Computed values

orthorhombic TiNbO4 (Cmmm, no. 65)
functional: DFT-LDA
calculated band gap: 0.0 eV

trigonal ZrSi5C6 (P3m1, no. 156), in the TiSi5C6 lattice
functional: HSE03
calculated band gap: 1.5 eV

CsCl-type CsH (Pm-3m), +1.5% shear strain between [110] and [001]
functional: PBE0
calculated band gap: 4.2 eV
expt.: CsH (Fm-3m): band gap = 4.4 eV (at zero pressure)

monoclinic In3GaAl2N6 (Cm, no. 8), ε_[100] = -2%, uniaxial
functional: HSE06@PBE
calculated band gap: 1.8 eV

trigonal ordered Mg0.25Zn0.75O (P3m1, no. 156), (0001)-plane biaxial strain: +3%
functional: HSE06@PBE
calculated band gap: 2.8 eV
expt.: Mg0.25Zn0.75O (alloy, P63mc): band gap = 3.83 eV (film, optical absorption)

MgZnF4 (P-421m), +3% biaxial strain in the (001) plane
functional: PBE0@PBE
calculated band gap: 7.9 eV

trigonal KAlMo2O8 (P-3m1, no. 164), (0001)-plane biaxial strain: -2.4%
functional: HSE06@PBE
calculated band gap: 5.7 eV

monoclinic GeSi2 (C2/m, no. 12), (001)-plane biaxial strain: -3%
functional: GGA-PBE
remark: doubtful: the gap is so narrow that the bands may be crossed or inverted
calculated band gap: 0.1 eV